At the PET-OMat-S (machine-learned potential) level, SnSi2Ge3 (No. 21) ((001) biaxial strain, ε_∥ = +2%, ε_⊥ = 0) shows a ΔE vs. the undeformed cell of 8.060 meV per atom and a half-trace of the in-plane stress tensor (compression negative) of 2.543 GPa.

At the r²SCAN level, Ti5RuAlC3 (No. 160) (+2% uniaxial deformation along [0001]) shows a V/N of 12.8 Å³ per atom.

At the r²SCAN+D3(BJ)-ATM level, Ta2Mo2O11 (No. 166) shows a calculated electronic band gap of 3.05 eV.

At the PBEsol level, ScVSn2 (No. 31) (without spin polarization) shows a unit cell dimension a of 4.137 Å, a b-axis lattice constant of 7.180 Å, a c-axis length of 5.470 Å, a density of 6.813 g cm⁻³ and an average nearest-neighbor distance of 2.741 Å.

At the PBE level, Nb5Sn3 (No. 140) shows a density of 8.631 g cm⁻³, an average nearest-neighbor distance of 2.827 Å, a unit cell dimension a of 7.117 Å, a c-axis length of 12.47 Å and a d_avg (Sn site to first-shell neighbours) of 2.899 Å.

According to PBE, ordered In0.5Ga0.5N (No. 166) (under 4 GPa) has a calculated electronic band gap of 0.70 eV. Experiment gives In0.5Ga0.5N (alloy, wurtzite, P63mc) a band gap of 1.75 eV (film, 295 K, optical absorption).

At the PBEsol+D3(BJ) level, Ga5AlN6 (No. 8) (ε_biax = +4.5% in the (100) plane) shows a direction-averaged hole mass m_h (harmonic mean) of 0.367 m_0.

According to PBEsol, PtGe2 (Pnnm) has a V/N of 17.7 Å³ per atom. When it is measured, the volume is 17.39 Å³/atom (diffraction).

At the PBEsol level, a sheet of Ga2SeS (remark: doubtful) shows a VBM depth below vacuum of 5.59 eV.

According to LDA, a sheet of CoNiBr4 (+0.75% biaxial strain in its plane) has a calculated electronic band gap of 0.00 eV.

According to r²SCAN, K6ZnS4 (No. 186) has a formation energy per atom of -1.28 eV atom⁻¹.

At the PBE+D3(BJ) level, Al6C3As2 (No. 166) (remark: doubtful: it includes the strain energy of another functional's geometry) shows a formation energy per atom of -0.02 eV atom⁻¹.